Calculated properties

Task: estimate the r2SCAN result for BCuNi<sub>2</sub> in Cmcm.
Answer: G 70 GPa and tensile modulus 191 GPa

Q: What does PBE give for AlCs<sub>2</sub>F<sub>6</sub>Li in P-3m1?
A: The E<sub>f</sub> is -3.2 eV atom⁻¹.

Task: estimate the r2SCAN+D4 result for bismuth bromide in Cmc2<sub>1</sub>.
Answer: magnetic moment per atom 0.0 μ_B/atom

Q: What does PBE give for Na<sub>2</sub>NiTe in Cmcm?
A: The magnetic moment per atom is 0.0 μ_B/atom.

Q: What does r2SCAN+rVV10 give for Cs2BaBr4 in P-4?
A: The E<sub>f</sub> is -2.3 eV atom⁻¹.

Task: estimate the r2SCAN+U+rVV10 result for Cl<sub>6</sub>Cs<sub>2</sub>MnPd in I4/mmm.
Answer: ρ 3.95 g/cc and signed distance to the hull of all other phases (positive above) 40 meV atom⁻¹

Task: estimate the PBE result for CFe<sub>2</sub>Si<sub>3</sub>Ta<sub>3</sub> in P6<sub>3</sub>/mcm (spin polarization neglected).
Answer: E<sub>f</sub> -0.5 eV atom⁻¹

In the lab, AgTe2Tl (I-4m2) shows a volume of 29.23 Å³/atom (diffraction).
Q: What does r2SCAN+rVV10 give for chalcopyrite AgTe<sub>2</sub>Tl?
A: The cell volume per atom is 35 Å3/atom.